## TeAsI (P21/m), (100)-plane biaxial strain: -1.2%
PET-OMat-S+D3(BJ) (machine-learned potential) results
elastic strain energy: 1.651 meV per atom
⟨σ∥⟩ (tension positive): -0.696 GPa

## K2TaRuO6 (Fm-3m)
MACE-MPA-0 (machine-learned potential) results
remark: not the ground state
softest optical mode frequency at q = 0 (negative if unstable): 140.4 cm⁻¹

## Mn3AsCl2Br (Pm)
DFT (r2SCAN) results
magnetization M: 2.1 μ_B/atom

## Yb3InC (Pm-3m)
DFT-PBEsol results
reflectance at 589 nm: 52.50 %
optical constant n at 589 nm: 1.447
extinction coefficient at 589 nm: 2.489
optical constant n at 193 nm: 0.879
extinction coefficient at 193 nm: 1.489

## TaNbPt3 (P4mm)
vdW-DF-C09 results
remark: doubtful: it includes the strain energy of another functional's geometry
E_form: -0.7 eV atom⁻¹

## MnCr2Co5 (Cmmm)
SevenNet-0 (machine-learned potential) results
volume per atom: 11 Å³ per atom

## RuNiPtIn (F-43m)
MACE-MPA-0 (machine-learned potential) results
volume per atom: 15 Å³ per atom

## octahydridosilsesquioxane (Si2O3H2)
GW (G0W0 from PBEsol) results
calculated energy gap: 9.1 eV

## C22H24S2 (P-1)
rVV10 results
remark: doubtful
average electron effective mass: 3.55 mₑ

## CrCl3 (Pm-3m)
WC results
remark: not the ground state
magnetization M: 0.8 μ_B/atom
expt.: CrCl3 (rhombohedral low-temperature phase, R-3): saturation moment per atom 0.75 μB (in a saturating field, 2 K, magnetization)

## CoCuAl (I4mm), +1.5% strain along the [100] axis, no transverse cell relaxation
WC results
density of states within about 0.2 eV of the Fermi energy: 0.489 states/eV per atom
Fermi velocity averaged over the Fermi surface: 3.838 10⁵ m/s

## Mg4WTe3O16 (C2)
DFT (r2SCAN) results
remark: doubtful
hole effective mass mh* harmonically averaged over directions: 8.104 mₑ